According to HSE06@PBE, a BiO6SbSr(11-20) slab (space group P312) (slab thickness = 5.4 Å) has a calculated smallest direct gap of 2.973 eV.

Measurements on BN (hexagonal (h-BN), P63/mmc) find a smallest direct gap of 6.45 eV (film, doped, 300 K, photocurrent excitation spectroscopy). According to HSE06@PBE, a sheet of r-BN (space group R3m) (1 layer) has a calculated smallest direct gap of 6.115 eV.

At the DFT (LDA) level, a Li2O3Si(110) slab (space group Cmc21) (slab thickness = 9.2 Å) shows a calculated smallest direct gap of 4.627 eV.

In the lab, bulk Bi2Te3 (R-3m) shows a smallest direct gap of 0.18 eV. According to PBE0@PBE, an ultrathin sheet of Bi2Te3 (space group R-3m) (1 ML) has a calculated smallest direct gap of 2.413 eV.

At the DFT (LDA) level, an ultrathin sheet of As2Br2HfTi (space group Pm) (2-layer slab) shows a calculated smallest direct gap of 0.612 eV.

In the lab, bulk Sb2Se3 (orthorhombic, Pnma) shows a smallest direct gap of 1.17 eV (298 K). According to HSE06@PBE, a sheet of Sb2Se3 (space group Pnma) (2 layers) has a calculated smallest direct gap of 1.332 eV.

At the HSE06@PBE level, Ga3PAs2 (space group I-4m2) shows a calculated smallest direct gap of 1.710 eV.

When bulk S2Sn (CdI2 type, P-3m1) is measured, the smallest direct gap is 2.88 eV (single crystal, forbidden direct transitions, optical absorption). At the PBE0@PBE level, an ultrathin sheet of 2H-S2Sn (4-layer slab) shows a calculated smallest direct gap of 3.180 eV.

Experimentally, MgSiN2 (Pna21) has a smallest direct gap of 6.35 eV (film, optical transmittance). According to HSE06@PBE, the (11-20) surface of MgSiN2 (space group R3m) (6.2 Å film) has a calculated smallest direct gap of 2.989 eV.

At the DFT-PBEsol level, a LaOS(110) slab (space group Cmce) (slab thickness = 13.4 Å) shows a calculated smallest direct gap of 1.761 eV.

According to HSE06@PBE, an ultrathin sheet of Janus SSeSn (space group P3m1) (3-layer slab) has a calculated smallest direct gap of 1.695 eV.

According to HSE06@PBE, an ultrathin sheet of BiSb3Se4Te2 (space group Pm) (1 ML) has a calculated smallest direct gap of 1.591 eV.